Ag2In4Ni2BiSb3 (space group C2) was studied in r2SCAN, where its density equals 8.572 g/cm³, its mean distance to the nearest neighbour equals 2.757 Å, its lattice constant a equals 9.653 Å, its lattice constant b equals 9.794 Å, its lattice constant c equals 5.616 Å and its β of the conventional cell equals 94.26 °.

Within r2SCAN, LaIrSb (space group I4$_{1}$md, No. 109) is found to have a density of 9.942 g/cm³, a mean distance to the nearest neighbour of 2.808 Å, a lattice constant a of 4.287 Å, a lattice constant c of 16.47 Å and a mean distance from the Ir site to its 3 nearest neighbours of 2.617 Å.

SrPbSO6 (space group P312) was studied in HSE06, where its density equals 5.852 g/cm³, its mean distance to the nearest neighbour equals 1.824 Å, its lattice constant a equals 5.149 Å, its lattice constant c equals 5.226 Å and its mean distance from the Sr site to its 6 nearest neighbours equals 2.539 Å.

CaYCuAg (space group F-43m) was studied in r2SCAN, where its density equals 5.516 g/cm³, its mean distance to the nearest neighbour equals 3.085 Å, its lattice constant a equals 7.125 Å and its mean distance from the Cu site to its 8 nearest neighbours equals 3.085 Å.

Within r2SCAN+D3(BJ), Si$_{5}$GeP$_{6}$ (space group Cm, No. 8) is found to have a density of 2.695 g/cm³, a mean distance to the nearest neighbour of 2.264 Å, a lattice constant a of 6.123 Å, a lattice constant b of 10.61 Å, a lattice constant c of 7.839 Å and a β of the conventional cell of 105.1 °.

Within r2SCAN, MgNi2In (space group P63/mmc) is found to have a density of 7.094 g/cm³, a mean distance to the nearest neighbour of 2.489 Å, a lattice constant a of 4.276 Å, a lattice constant c of 7.583 Å and a shortest distance from Ni to another atom of 2.401 Å.

Ru2RhAg (space group Pmmm) was studied in PBEsol, where its density equals 12.08 g/cm³, its mean distance to the nearest neighbour equals 2.589 Å, its lattice constant a equals 2.666 Å, its lattice constant b equals 3.894 Å, its lattice constant c equals 5.468 Å and its mean distance from the Rh site to its 12 nearest neighbours equals 2.682 Å.

Within r2SCAN, GaGePb (space group R$\bar{3}$m, No. 166) is found to have a density of 6.905 g/cm³, a mean distance to the nearest neighbour of 2.560 Å, a lattice constant a of 4.108 Å, a lattice constant c of 34.51 Å and a mean distance from the Pb site to its 4 nearest neighbours of 2.748 Å.

YRuZnSi2 (space group I-4m2) was studied in r2SCAN, where its density equals 6.290 g/cm³, its mean distance to the nearest neighbour equals 2.541 Å, its lattice constant a equals 3.994 Å, its lattice constant c equals 10.31 Å and its mean distance from the Zn site to its 4 nearest neighbours equals 2.429 Å.

CaMgBiCl (space group R$\bar{3}$m, No. 166) was studied in HSE06+D3, where its density equals 4.607 g/cm³, its mean distance to the nearest neighbour equals 2.880 Å, its lattice constant a equals 4.681 Å, its lattice constant c equals 35.19 Å and its mean distance from the Cl site to its 3 nearest neighbours equals 2.875 Å.

B1 ZnO (biaxial ε$_{∥}$ = -0.75%, (110) plane) was studied in r2SCAN, where its density equals 6.957 g/cm³, its mean distance to the nearest neighbour equals 2.123 Å, its shortest distance from O to its first shell of neighbours equals 2.123 Å, its longest distance from O to its first shell of neighbours equals 2.139 Å and its strain normal to the (110) plane equals 0.705 %. As measured, unstrained ZnO (rock salt, Fm-3m) has a density of 6.91 g/cm³.

Within r2SCAN, NaK$_{2}$TlBr$_{4}$ (space group Cmmm, No. 65) is found to have a density of 3.837 g/cm³, a mean distance to the nearest neighbour of 3.164 Å, a lattice constant a of 9.215 Å, a lattice constant b of 12.93 Å, a lattice constant c of 4.542 Å and a mean distance from Tl to its 6 nearest neighbours of 3.376 Å.

YScTi (space group I4mm, No. 107) was studied in PBEsol, where its density equals 4.326 g/cm³, its mean distance to the nearest neighbour equals 3.039 Å, its lattice constant a equals 3.212 Å, its lattice constant c equals 13.52 Å and its mean distance from the Ti site to its 12 nearest neighbours equals 3.116 Å.

Within r2SCAN, Ni2CuIn (space group Fm-3m) is found to have a density of 9.502 g/cm³, a mean distance to the nearest neighbour of 2.560 Å, a lattice constant a of 5.913 Å and a shortest distance from Ni to another atom of 2.560 Å.

Within HSE06, ScIn$_{2}$AlN$_{4}$ (space group Pmm2, No. 25) is found to have a density of 6.628 g/cm³, a mean distance to the nearest neighbour of 2.167 Å, a lattice constant a of 3.146 Å, a lattice constant b of 4.501 Å, a lattice constant c of 6.327 Å and a mean distance from the Al site to its 6 nearest neighbours of 2.156 Å.

Within r2SCAN, Cd$_{2}$MgCaSe$_{4}$ (space group P2/m, No. 10) is found to have a density of 5.403 g/cm³, a mean distance to the nearest neighbour of 2.825 Å, a lattice constant a of 6.951 Å, a lattice constant b of 4.051 Å, a lattice constant c of 7.007 Å and a β of the conventional cell of 109.5 °.

Within r2SCAN, YAuNi (space group Imma, No. 74) is found to have a density of 10.62 g/cm³, a mean distance to the nearest neighbour of 2.746 Å, a lattice constant a of 5.276 Å, a lattice constant b of 5.606 Å, a lattice constant c of 7.288 Å and a mean distance from the Au site to its 12 nearest neighbours of 2.909 Å.

Rb$_{2}$K$_{2}$Na$_{4}$SeS$_{3}$ (space group I4mm, No. 107) was studied in r2SCAN, where its density equals 2.581 g/cm³, its mean distance to the nearest neighbour equals 2.982 Å, its lattice constant a equals 6.636 Å, its lattice constant c equals 15.09 Å, its mean distance from Se to its 4 nearest neighbours equals 2.898 Å and its mean distance from S to its 4 nearest neighbours equals 2.812 Å.

Within PBEsol, Eu$_{2}$FeH$_{6}$ (space group Fm$\bar{3}$m, No. 225) (biaxial ε$_{∥}$ = +0.5%, (001) plane) is found to have a density of 6.677 g/cm³, a mean distance to the nearest neighbour of 1.818 Å, a shortest distance from Fe to its first shell of neighbours of 1.615 Å, a longest distance from Fe to its first shell of neighbours of 1.616 Å and a strain normal to the (001) plane of -0.276 %.

Within PBEsol, MnCo4InGa2 (space group Pmmm) is found to have a density of 9.286 g/cm³, a mean distance to the nearest neighbour of 2.439 Å, a lattice constant a of 2.945 Å, a lattice constant b of 4.076 Å, a lattice constant c of 8.118 Å and a mean distance from the Ga site to its 14 nearest neighbours of 2.678 Å.

MgGaAlSeSTe$_{2}$ (space group P1, No. 1) was studied in r2SCAN, where its density equals 4.086 g/cm³, its mean distance to the nearest neighbour equals 2.426 Å, its lattice constant a equals 5.921 Å, its lattice constant b equals 5.995 Å, its lattice constant c equals 6.850 Å and its mean distance from Se to its 3 nearest neighbours equals 2.481 Å.

Within r2SCAN, GeZr$_{3}$O$_{8}$ (space group I$\bar{4}$2m, No. 121) is found to have a density of 5.968 g/cm³, a mean distance to the nearest neighbour of 1.944 Å, a lattice constant a of 5.015 Å, a lattice constant c of 10.49 Å and a mean distance from the Ge site to its 4 nearest neighbours of 1.776 Å. When GeZr3O8 (I-42m) is measured, a = 5.005, c = 10.452 Å (diffraction).

Within r2SCAN, PtIr$_{3}$Ge$_{2}$Si$_{2}$ (space group Amm2, No. 38) is found to have a density of 13.97 g/cm³, a mean distance to the nearest neighbour of 2.486 Å, a lattice constant a of 3.746 Å, a lattice constant b of 5.990 Å, a lattice constant c of 10.31 Å and a mean distance from the Ir site to its 6 nearest neighbours of 2.530 Å.

TaSi$_{2}$C$_{3}$ (space group I$\bar{4}$m2, No. 119) was studied in r2SCAN, where its density equals 6.490 g/cm³, its mean distance to the nearest neighbour equals 1.936 Å, its lattice constant a equals 3.175 Å, its lattice constant c equals 13.86 Å and its mean distance from the Ta site to its 4 nearest neighbours equals 2.072 Å.